First-principles data

Formula  Symmetry  Case  Functional  Remark  Calculated band gap E_g [eV]  lab value
ordered CdTe₀.₂₅Se₀.₇₅  #215  -  DFT (PBE)  -  0.44  -
HfNb₂CN₂  #156  [11̄00], [0001] shear strain component = +6.75%  r2SCAN meta-GGA  -  0.00  -
GeSnS₃Se  #156  (0001) biaxial strain, ε_∥ = -4.5%, ε_⊥ = 0  r²SCAN+rVV10  -  0.00  -
Ga2PAs  P3m1  -  r²SCANh  -  1.62  Ga2PAs (alloy, F-43m): band gap = 2.0 eV (300 K)
Pt₃Zn₃AlPb  #38  -  DFT-LDA  -  0.00  -
SrTiO₃  #160  -  HSE06 hybrid DFT  -  3.39  SrTiO3 (cubic perovskite, Pm-3m): band gap = 3.25 eV
ordered Ta₀.₅Nb₀.₅N  #38  -  vdW-DF-cx  -  0.00  -
Sn5Ge11  Pmm2  -0.75% biaxial strain in the (010) plane  DFT-LDA  -  0.00  -
Zn₂ZrTiO₆  #12  -  DFT-LDA  -  2.18  -
Hf2ZrNbO8  Pmm2  +1.2% biaxial strain in the (010) plane  PBEsol+SOC  -  0.00  -
CoAg₂Ni  #25  under an applied pressure of 12 GPa  DFT (PBE)  -  0.00  -
Cu₂S  #224  -  r2SCAN meta-GGA  -  1.69  Cu2S (P21/c): band gap = 1.2 eV (p-type)
Y₂SnSiO₇  #8  -  HSEsol  -  5.44  -
Li3Bi  P63/mmc  -  DFT (PBEsol)  -  0.34  Li3Bi (Fm-3m): band gap = 0.7 eV (thermal gap)
Zr₂Cd  #139  -  DFT (PBEsol)  -  0.00  -
Ge₂ZnO₃  #12  -  DFT (PBEsol)  -  1.88  -
HfZrSn₄S₁₂  -  two-dimensional structure, uniaxial strain of +4% parallel to the shortest primitive vector  PBE0@PBE  -  2.86  -
beta-Sn₃N₄  -  +2% [0001] uniaxial strain  WC  doubtful: the gap is so narrow that the bands may be crossed or inverted  0.07  unstrained Sn3N4 (γ, spinel, Fd-3m): band gap = 1.6 eV (direct, approximate)
MgNiZn  Imma  at 9 GPa  DFT-LDA  -  0.00  -
K₂O₆BrCl  #160  +2.4% [11̄00] uniaxial strain  DFT-LDA  -  4.20  -
BaPbTi₂O₆  #25  -  PW91  -  2.02  -
Hg₃Se₂Te  #164  -  HSE06 hybrid DFT  -  0.00  -
Rb₄TiPtH₁₂  #164  -  HSE06 hybrid DFT  -  2.65  -
K₂TaNbO₆  #160  -  PBE0@PBE  -  4.66  KTa0.5Nb0.5O3 (alloy): band gap = 3.6 eV